Compound, Symmetry, System, Functional, Remark, Result, lab value
ordered WS1.5Se0.5, "Pmm2, orthorhombic", -, PBE+D3(BJ), -, average volume per atom 18 Å³ per atom, -
Lu2Si2O7, C2/m, -2.4% uniaxial strain along [100], DFT-PBEsol, -, elastic strain energy 5.118 meV per atom; uniaxial tensile stress (negative in compression) -5.198 GPa, -
TaW2MoN4, "P3m1, trigonal", +2.4% biaxial strain in the (0001) plane, DFT-PBEsol, -, strain perpendicular to the (0001) plane -2.137 %, -
ZrSiO4, "F-43m, cubic", -, PBE+U, -, average volume per atom 24 Å³ per atom, ZrSiO4 (I41/amd): volume = 10.91 Å³/atom (diffraction)
ordered Li0.5Cs0.5Br, "P4/mmm, tetragonal", -, WC, -, calculated minimum direct band gap 3.034 eV, -
Sc3In2N5, I4/mmm, -, LAK, doubtful: it includes the strain energy of another functional's geometry, E_f -1.2 eV/atom, -
Na3MnCPO7, P21/m, +0.8% uniaxial strain along [010], DFT-PBEsol, -, average volume per atom 12 Å³ per atom, "unstrained Na3MnCPO7 (P21/m): volume = 12.01 Å³/atom (300 K, diffraction)"
Sr2NCl, "R-3m, rhombohedral", -1.5% biaxial strain in the (0001) plane, DFT-PBE, -, average volume per atom 23 Å³ per atom, unstrained Sr2NCl (R-3m): volume = 22.81 Å³/atom (diffraction)
ordered Ta0.6Nb0.4C, "R-3m, rhombohedral", -, DFT-PBE, -, density of states N(E) averaged over approximately E_F ± 0.2 eV 0.345 states/eV per atom, -
α-Mg3Bi2, "P-3m1, trigonal", -, DFT-PBEsol, -, lowest q = 0 optical phonon frequency ν_opt (minus sign if imaginary) 52.58 cm^-1, -
ordered MoSe1.5Te0.5, "Imm2, orthorhombic", -3% biaxial strain in the (010) plane, r2SCAN+D3(BJ), -, maximum first-shell bond length around selenium 2.519 angstrom; strain perpendicular to the (010) plane 1.542 %, -
NaSnSb, "P63mc, hexagonal", -, RPBE, -, average volume per atom 34 Å³ per atom, -
ordered K0.5Na0.5H, "P4/mmm, tetragonal", +1.5% shear strain between [110] and [001], BLYP+D3(BJ), -, elastic strain energy 0.176 meV per atom; shear stress τ 0.221 GPa, -
Ba2HgZnO4, "P2, monoclinic", +4.5% biaxial strain in the (100) plane, DFT-PBE, -, average volume per atom 20 Å³ per atom, -
Si3C, P3m1, -, r2SCAN+rVV10, -, density of states N(E) averaged over approximately E_F ± 0.2 eV 0.190 states/eV per atom; average v_F 4.918 10⁵ m/s, -
Ta2ZnSn, "Pmmm, orthorhombic", -, PET-OMat-S (machine-learned potential), without LO-TO splitting, highest optical phonon frequency at Γ 196 cm^-1, -
KOs2S6, "Fd-3m, cubic", at 2 GPa, DFT-PBEsol, -, density of states N(E) averaged over approximately E_F ± 0.4 eV 0.862 states/eV per atom, -
GaBN2, "P3m1, trigonal", -, rev-vdW-DF2, -, m_e* 0.37 m_e, -
NbMo3S7Se, "Pm, monoclinic", +3% biaxial strain in the (001) plane, r2SCAN+D3(BJ), -, calculated bandgap energy 0.0 eV, -
NaCrS2, P-3m1, -, PBEsol+U, -, total magnetic moment per atom 0.8 μB/atom, -
WC-type HfS, -, -, DFT-PBEsol, -, density of states N(E) averaged over approximately E_F ± 0.2 eV 0.075 states/eV per atom, -
Re2CuGa, P4/mmm, -, DFT-r2SCAN, -, mass density 15.53 g cm⁻³; average nearest-neighbor distance ⟨d_NN⟩ 2.583 angstrom; lattice parameter a 2.966 angstrom; length of lattice vector c 6.145 angstrom; ⟨d⟩ from the Cu site to its 14 NNs 2.753 angstrom, -
VNCl, "Cmmm, orthorhombic", at 6 GPa, DFT-PBE, -, average volume per atom 13 Å³ per atom, -
GeSc2SeTe3, "Imm2, orthorhombic", -, DFT-r2SCAN, -, harmonic average of the effective mass of holes over crystal directions 0.283 m_e, -
GeSi2C2Sn, "Imm2, orthorhombic", -, PBEsol+D3(BJ), -, density of states N(E) averaged over approximately E_F ± 0.2 eV 0.262 states/eV per atom, -
ZrVH3, "Cmcm, orthorhombic", -, DFT-PBEsol, -, total magnetic moment per atom 0.1 μB/atom, -
Sr2ZrNbO6, "P4/mmm, tetragonal", at 4 GPa, DFT-r2SCAN, -, relative volume change -2.150 %, -
W2Si3C5, I-4m2, -2% biaxial strain in the (001) plane, DFT-PBEsol, "doubtful: the average over energy may be far from the value at the Fermi level itself, and can even change the other way", density of states N(E) averaged over approximately E_F ± 0.2 eV 0.366 states/eV per atom, -
W3MoIr2Cu2, "Pm, monoclinic", -, DFT-PBEsol, -, average volume per atom 14 Å³ per atom, -
BiLuO3, P3m1, -, PBE+D3, -, m_e* 0.34 m_e, -
tetragonal BaTiO3, "P4mm, tetragonal", -, GW (G0W0 from PBE), -, calculated minimum direct band gap 3.660 eV, "smallest direct gap = 3.13 eV (tetragonal, single crystal, 298 K, from k^2 extrapolation, optical absorption edge)"
WMoN2, P-3m1, -, PET-OMat-S (machine-learned potential), -, average volume per atom 10 Å³ per atom, -